Simulation summary

compound & space group & system & theory & remark & result & observed \\
\hline
In3AlP2Sb2 & Amm2 & - & PBE+D3(BJ) & - & ΔE_f -0.12 eV per atom & - \\
hexagonal perovskite CsMgCl3 & - & - & HSE06 hybrid DFT & - & calculated smallest direct gap 6.484 eV & band gap 8.5 eV \\
GaScN2 & Pmc21 & on the lattice of GaAlN2 & DFT (PBE) & - & electron band mass 0.38 m_0 & - \\
La1 Nb2 O8 Y1 & No. 5 & - & DFT (PBE) & - & calculated energy gap 3.81 eV & - \\
TiSnS4 & P2/m & - & DFT (PBE) & doubtful: it includes the strain energy of another functional's geometry & ΔE_f -0.74 eV per atom & - \\
α-LiBi & - & P = 2 GPa & DFT (PBEsol) & doubtful & N(E) within ~0.2 eV of E_F 0.308 states/eV per atom & - \\
InGaSe2 & P3m1 & -3% uniaxial strain along [11-20] & rev-vdW-DF2 & - & cell volume per atom 26.8 Å³/atom & - \\
C15 ThIr2 & - & - & DFT (PBEsol) & - & cell volume per atom 18.4 Å³/atom & volume 18.73 Å³/atom (diffraction) \\
Al3 As1 P1 Sb1 & No. 44 & - & DFT (PBEsol) & - & frequency of the lowest Γ-point optical mode (negative values denote imaginary frequencies) 69.12 cm⁻¹ & - \\
O3 Sc2 & No. 191 & - & DFT (PBE) & without LO-TO splitting & highest phonon wavenumber at q = 0 (without LO–TO splitting) 699 cm⁻¹ & O3 Sc2 (Ia-3): highest zone-centre phonon 669 cm⁻¹ (powder, Raman) \\
Ag1 Ba2 Si3 & No. 70 & uniaxial [001] strain of +1.2% & DFT (PBE) & - & unit-cell parameter a 8.627 angstrom; b-axis length 14.96 angstrom; unit-cell edge length c 20.08 angstrom; ρ 4.786 g/cm³; mean nearest-neighbour distance 2.779 angstrom; shortest Ba nearest-neighbour distance 3.400 angstrom & Ag1 Ba2 Si3 (Fddd): a = 8.613, b = 14.927, c = 19.639 Å (diffraction, on the paper's own axes) \\
Co1 Pt1 & No. 221 & - & DFT (PBE) & - & cell volume per atom 13.7 Å³/atom & Co1 Pt1 (P4/mmm): volume 13.34 Å³/atom (diffraction) \\